First-principles data

When InF3 (Pm-3m, No. 221) (biaxially strained by -3.6% in the (001) plane) is calculated with r²SCAN, the crystallographic density D_x is 4.278 g/cm³, the mean nearest-neighbor separation is 2.020 angstrom, the shortest In nearest-neighbour distance is 1.998 angstrom, the d_max from In to its first coordination shell is 2.089 angstrom and the strain along the (001) plane normal is 0.803 %. In the lab, unstrained InF3 (hexagonal, R-3c) shows a density of 4.39 g/cm³ (298 K).
When HfSSe (R3m, No. 160) is calculated with PBE+D3(BJ), the crystallographic density D_x is 7.050 g/cm³, the mean nearest-neighbor separation is 2.600 angstrom, the a-axis lattice constant is 3.568 angstrom, the unit-cell edge length c is 18.55 angstrom and the mean distance between the hafnium site and the 6 closest atoms is 2.624 angstrom.
We ran LDA on Au2PbSnO4 (P-3m1) and found that its crystallographic density D_x is 10.11 g/cm³.
We ran GGA-PBE on wurtzite GaSb (P6_3mc, No. 186) and found that its crystallographic density D_x is 5.299 g/cm³, its mean nearest-neighbor separation is 2.688 angstrom, its a-axis lattice constant is 4.381 angstrom, its unit-cell edge length c is 7.220 angstrom and its mean distance between the gallium site and the 4 closest atoms is 2.691 angstrom. In experiments on GaSb (cubic, F-43m), the density is 5.61 g/cm³.
When Ag2PdSn (Pm) is calculated with GGA-PBE, the crystallographic density D_x is 10.01 g/cm³, the mean nearest-neighbor separation is 2.853 angstrom, the a-axis lattice constant is 5.231 angstrom, the b-axis length is 4.766 angstrom, the unit-cell edge length c is 5.868 angstrom and the β (conventional cell) is 90.88 deg.
We ran GGA-PBEsol on Sr2ZrTiO6 (I4/m, No. 87) and found that its crystallographic density D_x is 5.340 g/cm³, its mean nearest-neighbor separation is 2.099 angstrom, its a-axis lattice constant is 5.619 angstrom, its unit-cell edge length c is 8.085 angstrom and its shortest Ti–X distance (X any atom) is 1.960 angstrom.
When Co2Au3 (R-3m, No. 166) is calculated with GGA-PBE, the crystallographic density D_x is 15.18 g/cm³, the mean nearest-neighbor separation is 2.707 angstrom, the a-axis lattice constant is 2.823 angstrom, the unit-cell edge length c is 33.71 angstrom and the mean distance between the gold site and the 12 closest atoms is 2.822 angstrom.
We ran GGA-PBE on RhCu3 (R-3m) and found that its crystallographic density D_x is 9.657 g/cm³, its mean nearest-neighbor separation is 2.568 angstrom, its a-axis lattice constant is 2.630 angstrom, its unit-cell edge length c is 25.27 angstrom and its mean distance between the rhodium site and the 12 closest atoms is 2.638 angstrom.
We ran GGA-PBE on MnNiC2O6 (R-3, No. 148) and found that its crystallographic density D_x is 3.939 g/cm³, its mean nearest-neighbor separation is 1.469 angstrom, its a-axis lattice constant is 4.717 angstrom, its unit-cell edge length c is 15.34 angstrom and its mean distance between the nickel site and the 6 closest atoms is 2.102 angstrom.
When SiNiGe (P63/mmc) is calculated with GGA-PBEsol, the crystallographic density D_x is 6.418 g/cm³, the mean nearest-neighbor separation is 2.513 angstrom, the a-axis lattice constant is 4.342 angstrom, the unit-cell edge length c is 5.051 angstrom and the mean distance between the silicon site and the 11 closest atoms is 2.674 angstrom.
We ran GGA-PBE on γ-Sn3N4 and found that its crystallographic density D_x is 7.166 g/cm³, its mean nearest-neighbor separation is 2.147 angstrom, its a-axis lattice constant is 9.142 angstrom and its mean radius of the first coordination shell around the tin site is 2.185 angstrom. As measured, it has a density of 7.42 g/cm³ (γ, spinel) and a = 9.037 Å (powder, neutron diffraction).
We ran GGA-PBE on ordered Ta0.75Nb0.25C (Pm-3m, No. 221) (biaxially strained by +0.8% in the (001) plane) and found that its crystallographic density D_x is 12.50 g/cm³, its mean nearest-neighbor separation is 2.228 angstrom, its shortest Ta nearest-neighbour distance is 2.228 angstrom, its d_max from Ta to its first coordination shell is 2.257 angstrom and its strain along the (001) plane normal is -0.506 %.